First-principles data

Q: What does WC give for TaRh3 in #194 (remark: doubtful: it includes the strain energy of another functional's geometry)?
A: The E_f is -0.6 eV atom⁻¹.

Q: What does DFT-r2SCAN give for BeAg2SiTeSe3 in #1 (remark: doubtful: it includes the strain energy of another functional's geometry)?
A: The E_f is -0.4 eV atom⁻¹.

Q: What does SG4 give for Cs2CdPb in #63?
A: The E_f is -0.1 eV atom⁻¹.

Q: What does rev-vdW-DF2 give for V3Se2Te4 in #156?
A: The E_f is -0.4 eV atom⁻¹.

Experiment gives MoTe2 (P21/m) a formation enthalpy of -84 kJ/mol (powder, 298.15 K, quoted from O'Hare and Hope).
Task: estimate the optB88-vdW result for MoTe2 in #12 (remark: doubtful: it includes the strain energy of another functional's geometry).
Answer: E_f -0.2 eV atom⁻¹

Task: estimate the DFT-PBEsol result for RuCoCu2Al6 in #156.
Answer: E_f -0.4 eV atom⁻¹

Q: What does r²SCAN+D4 give for Bi2S2Te in #139?
A: The E_f is -0.2 eV atom⁻¹.

Q: What does PET-OMat-S (machine-learned potential) give for FeRh2Te4 in #2?
A: The E_f is -0.3 eV atom⁻¹.

Q: What does MACE-MPA-0 (machine-learned potential) give for Ag4Zn5Al in #123?
A: The E_f is 0.0 eV atom⁻¹.

Q: What does DFT (LDA) give for Co2NiAl4 in #166?
A: The E_f is -0.6 eV atom⁻¹.

Q: What does DFT-PBEsol give for FeAu2In in Pmmm?
A: The E_f is 0.1 eV atom⁻¹.

Task: estimate the DFT-r2SCAN result for Co3B in #121 (remark: doubtful).
Answer: E_f -0.1 eV atom⁻¹

Q: What does DFT-PBEsol give for Re2AlGaSi2 in #119?
A: The E_f is -0.5 eV atom⁻¹.

Q: What does DFT-HSE06 give for Cd3HfRh8 in #156?
A: The E_f is -0.3 eV atom⁻¹.

Task: estimate the DFT-HSE06 result for NaCaPbNbO6 in #216.
Answer: E_f -2.1 eV atom⁻¹

Q: What does rVV10 give for Sn2SSe3 in #8?
A: The E_f is -0.2 eV atom⁻¹.

Q: What does DFT-r2SCAN give for C15H10Te2 in #2 (remark: doubtful: it includes the strain energy of another functional's geometry)?
A: The E_f is 0.1 eV atom⁻¹.

Task: estimate the SevenNet-l3i5 (machine-learned potential) result for WCo4Al3 in #139.
Answer: E_f -0.4 eV atom⁻¹

Task: estimate the DFT-r2SCAN result for YCoAlGa in Cmc21.
Answer: E_f -0.5 eV atom⁻¹

Task: estimate the PET-OMat-S (machine-learned potential) result for Ba2Zn7Cd in #115 (remark: doubtful: it relaxed to a cell whose proportions differ from the given one's by over 8%).
Answer: E_f -0.2 eV atom⁻¹

Q: What does PET-OMat-S (machine-learned potential) give for Fe5Pt4Mn in #123?
A: The E_f is -0.2 eV atom⁻¹.

Q: What does AM05 give for In2GaBAs4 in #121 (remark: doubtful: it includes the strain energy of another functional's geometry)?
A: The E_f is -0.1 eV atom⁻¹.

Task: estimate the DFT (LDA) result for Y4N2STeSe in #2 (P-1-type order, 60% pairs of dissimilar atoms) (remark: doubtful: it includes the strain energy of another functional's geometry).
Answer: E_f -2.1 eV atom⁻¹

Task: estimate the RPA@r²SCAN result for LiSeAsS in #8.
Answer: E_f -0.7 eV atom⁻¹

Task: estimate the DFT (LDA) result for Sc5Co4Cu in P4/mmm (remark: doubtful: it includes the strain energy of another functional's geometry).
Answer: E_f -0.4 eV atom⁻¹

Task: estimate the PET-OMat-S (machine-learned potential) result for CdZn4SSe4 in #119.
Answer: E_f -0.7 eV atom⁻¹

Q: What does DFT (LDA) give for ZrW4Se10 in #164 (remark: doubtful: it includes the strain energy of another functional's geometry)?
A: The E_f is -0.4 eV atom⁻¹.

Q: What does MACE-MPA-0+D3(BJ) (machine-learned potential) give for NaS2TaO7 in #63?
A: The E_f is -2.0 eV atom⁻¹.

Task: estimate the DFT (LDA) result for Au2In2S3Te in #5 (remark: doubtful: it includes the strain energy of another functional's geometry).
Answer: E_f -0.3 eV atom⁻¹

Q: What does DFT-PBEsol give for BaSiBr6 in #225?
A: The E_f is -1.2 eV atom⁻¹.

Q: What does vdW-DF3-opt2 give for Cd4SSeTe2 in I-42m?
A: The E_f is -0.5 eV atom⁻¹.

Task: estimate the DFT (LDA) result for Pt2Ge3 in P63/mmc.
Answer: E_f -0.3 eV atom⁻¹